DFT results

Task: estimate the PBE result for Pd4Se3S5 (space group R3, No. 146) ((0001) in-plane biaxial strain of +0.8%).
Answer: electronic density of states near the Fermi level (within about 0.4 eV) 0.601 states/eV per atom, E_strained − E_unstrained 0.895 meV per atom and average of the two in-plane principal stresses (tension taken as positive) 0.934 GPa

Q: What does WC give for NbTa2Si6 (space group C222, No. 21) ((001) in-plane biaxial strain of -1%)?
A: The calculated E_gap is 0.00 eV.

Q: What does MACE-MPA-0+D3(BJ) (machine-learned potential) give for AlIn2YN4 (space group I4/mmm, No. 139) (under 2 GPa pressure)?
A: The minimum optical phonon frequency ω_min at the Γ point (imaginary modes negative) is -323.4 cm⁻¹.

Q: What does PET-OMat-S+D3(BJ) (machine-learned potential) give for Zr2Y2O7 (space group Fd-3m, No. 227) ((001) in-plane biaxial strain of -1.6%)?
A: The E_strained − E_unstrained is 7.188 meV per atom and the average of the two in-plane principal stresses (tension taken as positive) is -5.647 GPa.

Task: estimate the WC result for Cd7SeSTe5 (space group Cm).
Answer: formation enthalpy -0.34 eV/atom

Q: What does LAK give for LuN (space group Fm-3m, No. 225)?
A: The cell volume per atom is 13.5 A^3/atom.
In experiments on it, the volume is 13.53 Å³/atom (diffraction).

Q: What does PBE give for Co3PdGeSi3 (space group R3, No. 146)?
A: The electronic density of states near the Fermi level (within about 0.2 eV) is 0.444 states/eV per atom.

Q: What does HSE06@PBE give for Zr2HfO6 (space group Immm, No. 71) (under 7.5 GPa pressure)?
A: The calculated Eg (direct) is 5.733 eV.

Q: What does PBEsol give for SnGe2SiO8 (space group Cmmm) (-1.5% uniaxial strain along [100])?
A: The E_strained − E_unstrained is 3.091 meV per atom and the stress along the uniaxial loading direction (positive for tension) is -6.430 GPa.

Q: What does WC give for wurtzite HgTe (space group P63mc) (remark: doubtful)?
A: The elastic stiffness constant C44 is 10.89 GPa, the Voigt-Reuss-Hill Poisson ratio ν_VRH is 0.361, the polycrystalline longitudinal sound velocity is 2.726 km s⁻¹, the S-wave velocity of the polycrystalline material is 1.269 km s⁻¹ and the θD from elastic constants is 130.5 K.
In the lab, HgTe (F-43m) shows a Poisson's ratio of 0.344 (isotropic average of measured elastic constants) and a longitudinal speed of sound of 2.76 km/s (298 K). In the lab, HgTe (sphalerite, F-43m) shows a Debye temperature of 144 K (0 K).

Task: estimate the PET-OMat-S (machine-learned potential) result for Al2PAs (space group Cm, No. 8).
Answer: cell volume per atom 22.2 A^3/atom

Q: What does optB86b-vdW give for Ge3Si (space group P3m1, No. 156) (shear strain of +5.4% between the [1-100] and [0001] directions)?
A: The calculated E_gap is 0.00 eV.

Task: estimate the PBE+SOC result for Al4Pt3Ir (space group Pm, No. 6).
Answer: electronic density of states near the Fermi level (within about 0.2 eV) 0.342 states/eV per atom

Task: estimate the revPBE+D3 result for Al2GaN3 (space group Cm, No. 8) (Cm ordered phase, 39% dissimilar pairs) (remark: doubtful: it includes the strain energy of another functional's geometry).
Answer: formation enthalpy -1.03 eV/atom

Task: estimate the WC result for SnCuInAg (space group Pmn21, No. 31) (shear strain of +3.6% between the [100] and [010] directions).
Answer: electronic density of states near the Fermi level (within about 0.2 eV) 0.361 states/eV per atom

Q: What does PET-MAD-S 1.6 (machine-learned potential) give for GaMgLi2 (space group P63/mmc, No. 194) (remark: without LO-TO splitting)?
A: The highest phonon wavenumber at q = 0 (without LO–TO splitting) is 374 cm⁻¹.

Task: estimate the LDA result for CrInO3 (space group R3c, No. 161) ((11-20) in-plane biaxial strain of -1%).
Answer: largest local spin magnetic moment μ_spin 3.005 Bohr magnetons
Measurements on unstrained CrInO3 (Pnma) find an ordered moment of 2.5 μB (for Cr, 1.5 K, neutron powder diffraction).

Q: What does PBE give for Sb2RuFeO6 (space group C2/m, No. 12)?
A: The net magnetic moment μ is 0.50 μ_B/atom.

Q: What does LDA give for MnZnTe2 (space group Pmmm, No. 47) ((010) in-plane biaxial strain of +1.5%)?
A: The electronic density of states near the Fermi level (within about 0.4 eV) is 0.415 states/eV per atom, the largest local spin magnetic moment μ_spin is 3.730 Bohr magnetons, the E_strained − E_unstrained is 3.386 meV per atom and the average of the two in-plane principal stresses (tension taken as positive) is 1.662 GPa.

Q: What does r2SCAN+rVV10 give for Ga5Sb4Bi (space group Cm, No. 8)?
A: The calculated E_gap is 0.00 eV.

Task: estimate the optB86b-vdW result for B1 PbS ((001) in-plane biaxial strain of +1.5%).
Answer: cell volume per atom 27.1 A^3/atom
As measured, unstrained PbS (Fm-3m) has a volume of 25.91 Å³/atom (150 K, diffraction).

Task: estimate the PBEsol result for AlIn2YO6 (space group R3, No. 146) (+1.6% [0001] uniaxial strain).
Answer: harmonic average of the effective mass of holes over crystal directions 1.968 mₑ, E_strained − E_unstrained 1.592 meV per atom and stress along the uniaxial loading direction (positive for tension) 2.957 GPa

Q: What does r2SCAN+D3(BJ) give for TiZrI8 (space group C2, No. 5) ((100) in-plane biaxial strain of -0.5%)?
A: The calculated E_gap is 1.31 eV.

Task: estimate the PBEsol result for GaAs (space group P63/mmc, No. 194) (under 4 GPa pressure).
Answer: cell volume per atom 18.0 A^3/atom
When GaAs (F-43m) at ambient pressure is measured, the volume is 22.59 Å³/atom (diffraction).

Q: What does SCAN give for MoCoBa2O6 (space group Fm-3m, No. 225) (remark: doubtful: the cell's symmetry or starting geometry may have kept it from a lower structure)?
A: The electronic density of states near the Fermi level (within about 0.2 eV) is 0.468 states/eV per atom.

Task: estimate the r2SCAN+D4 result for a nanosheet of InS (in-plane uniaxial ε = -0.8%, ⊥ shortest lattice translation).
Answer: electron effective mass m* 0.26 mₑ

Q: What does PBE give for Zn2CdMgO4 (space group P3m1, No. 156) (remark: doubtful: the gap is so narrow that the bands may be crossed or inverted)?
A: The calculated Eg (direct) is 0.138 eV.

Task: estimate the PBEsol result for fluorite-type SiO2 (space group Fm-3m).
Answer: formation enthalpy -1.76 eV/atom
In experiments on SiO2 (α-tridymite), the formation enthalpy is -909.06 kJ/mol (298 K).

Q: What does PBEsol+D3(BJ) give for AsSbSTe2 (space group R3m, No. 160) (remark: doubtful: it includes the strain energy of another functional's geometry)?
A: The formation enthalpy is -0.01 eV/atom.

Q: What does EAM (force field) give for CoPdPt (space group I4mm)?
A: The bulk modulus is 238 GPa.

Q: What does SevenNet-l3i5+D3(BJ) (machine-learned potential) give for TiZrPb2O6 (space group Imm2, No. 44) (remark: without LO-TO splitting)?
A: The highest phonon wavenumber at q = 0 (without LO–TO splitting) is 794 cm⁻¹.

Task: estimate the PBEsol result for NbTaK2O6 (space group P4/mmm, No. 123) (remark: without LO-TO splitting).
Answer: highest phonon wavenumber at q = 0 (without LO–TO splitting) 819 cm⁻¹